DFT results

Crystal	Space group	Theory	Cell volume per atom [Å³/atom]	expt.
GaAl3Mn4Ir4Fe4	P-43m	DFT-r2SCAN	13.5	-
Sn4ZrS2Se8	Cm	rVV10	26.4	-
TiHf3N	Pm-3m	AM05	17.1	-
BaS2O	Aea2	DFT-HSE06	27.1	-
Sc4Si2N	I4/mmm	MACE-MPA-0 (machine-learned potential)	17.6	-
Se (elemental selenium)	C2221	rev-vdW-DF2	28.3	Se (P21/c): volume = 28.47 Å³/atom (173 K, diffraction)
In2CuAgS4	I-42m	DFT-PBEsol	22.2	-
Cu2CoZr	Fmmm	BEEF-vdW	14.1	-
Pt3V	P21/m	DFT-PBEsol	14.4	Pt3V (Pm-3m): volume = 14.49 Å³/atom (diffraction)
FeCo3Ni12	Amm2	EAM (force field)	11.0	-
CuBa2H6	I4/mmm	MACE-MPA-0 (machine-learned potential)	13.7	-
Nb4HfN5	I4/m	r²SCAN+SOC	11.0	-
Al3CuLiNiY3	P-62c	DFT-PBEsol	18.8	-
CoNi2Zn	P4/mmm	DFT-PBEsol	10.9	-
CsCl-type AlSc	-	SevenNet-0 (machine-learned potential)	19.4	-
ZnAgCuGeSe4	C2	PET-OMat-S (machine-learned potential)	24.1	-
Ir3W	Pmmn	DFT-PBEsol	14.3	Ir3W (P63/mmc): volume = 14.35 Å³/atom (diffraction)
PtRh2V3	P4/mmm	PET-MAD-S 1.6 (machine-learned potential)	13.6	-
PtNi3Sc4Se14	R-3m	PET-OMat-S (machine-learned potential)	21.3	-
Zr3O	P-31c	vdW-DF3-opt1	17.6	Zr3O (R-3c): volume = 17.83 Å³/atom (diffraction)
SnNi3Sc4	C2/m	HSEsol+SOC	16.8	-
CaSrS2	I41/amd	DFT-r2SCAN	25.5	-
Al2AgCuO4	P2/m	r²SCAN+D4	10.4	-
AgRaSF	P4/nmm	DFT-PBEsol	21.4	-
Au3Pd4Sc	I4/mmm	DFT-r2SCAN	16.3	-
AlCu2Ta	P4mm	r²SCAN+SOC	13.8	-
PdNi5Ge3	Amm2	MACE-MPA-0 (machine-learned potential)	12.6	-
Sr3Lu2O5Te	P4/mmm	MACE-MPA-0 (machine-learned potential)	19.2	-
NbTaC2	I41/amd	DFT-r2SCAN	11.2	-
Cu7Ag	P-6m2	SevenNet-0 (machine-learned potential)	12.6	-
Ni5AsTeSe	Cmcm	rev-vdW-DF2	15.4	-
MgAu2F8	C2/m	r²SCAN+D3(BJ)	13.6	MgAu2F8 (P21/c): volume = 14.02 Å³/atom (diffraction)